Calculated properties

r²SCAN+U gives tetragonal CsCoO<sub>2</sub> (No. 98) an atomic volume of 18.8 Å³/atom.
r²SCAN gives tetragonal Mo<sub>2</sub>NH (No. 141) an atomic volume of 9.4 Å³/atom.
GGA-PBE gives tetragonal Li<sub>4</sub>Rh<sub>2</sub>GaPb (No. 122) an atomic volume of 15.0 Å³/atom.
r²SCAN+rVV10 predicts that orthorhombic Cu<sub>3</sub>TaTe<sub>2</sub>Se<sub>2</sub> (No. 35) has an atomic volume of 23.9 Å³/atom.
PBE0 gives Li2BeOF2 (R3m) an atomic volume of 7.5 Å³/atom.
Measurements on OsS2 (Pa-3) find a volume of 14.79 Å³/atom (diffraction). GGA-PBE predicts that OsS2 (Pnnm) has an atomic volume of 15.8 Å³/atom.
GGA-PBE gives TiPtSi (Pnma) an atomic volume of 15.0 Å³/atom.
GGA-PBE gives hexagonal Sc<sub>6</sub>CoSn<sub>2</sub> (No. 189) an atomic volume of 22.1 Å³/atom.
r²SCAN predicts that trigonal Ca<sub>2</sub>YAs<sub>2</sub> (No. 164) has an atomic volume of 31.7 Å³/atom.
GGA-PBE predicts that tetragonal BaMg<sub>2</sub>FeTe<sub>4</sub>Br (No. 140) has an atomic volume of 29.0 Å³/atom.
In the lab, CsBePO4 (Pnma) shows a volume of 14.15 Å³/atom (diffraction). r²SCAN gives orthorhombic caesium beryllium phosphate (CsBePO<sub>4</sub>) (No. 62) an atomic volume of 14.2 Å³/atom.
r²SCAN+rVV10 predicts that orthorhombic UZr<sub>2</sub>O<sub>6</sub> (No. 59) has an atomic volume of 12.0 Å³/atom.
r²SCAN predicts that hexagonal KBeSb (No. 187) has an atomic volume of 27.8 Å³/atom.
r²SCAN+rVV10 predicts that orthorhombic MnNBr (No. 59) has an atomic volume of 16.6 Å³/atom.
Experimentally, MnCrO4 (Cmcm) has a volume of 12.84 Å³/atom (298 K, diffraction). r²SCAN+U predicts that MnCrO4 (Cmcm) has an atomic volume of 12.7 Å³/atom.
When Ag2BaSnS4 (I222) is measured, the volume is 24.78 Å³/atom (diffraction). HSE gives tetragonal Ag<sub>2</sub>BaSnS<sub>4</sub> (No. 121) an atomic volume of 25.4 Å³/atom.
GGA-PBE predicts that ZrB2C2 (Pbam) has an atomic volume of 9.4 Å³/atom.
Experimentally, KMgSb (P4/nmm) has a volume of 31.65 Å³/atom (diffraction). GGA-PBE predicts that tetragonal KMgSb (No. 129) has an atomic volume of 32.5 Å³/atom.
r²SCAN predicts that rhombohedral Ba<sub>2</sub>NiSbO<sub>6</sub> (No. 166) has an atomic volume of 14.0 Å³/atom.
r²SCAN predicts that tetragonal CsMn<sub>2</sub>AsS (No. 107) has an atomic volume of 25.6 Å³/atom.
r²SCAN gives hexagonal ScCoSi (No. 194) an atomic volume of 14.7 Å³/atom.
r²SCAN predicts that hexagonal Zr<sub>3</sub>Rh<sub>2</sub>IrSn<sub>3</sub> (No. 189) has an atomic volume of 19.2 Å³/atom.
GGA-PBE gives hexagonal PrPtSi (No. 194) an atomic volume of 22.0 Å³/atom.
r²SCAN predicts that Zn2MnPI3 (Pmm2) has an atomic volume of 30.6 Å³/atom.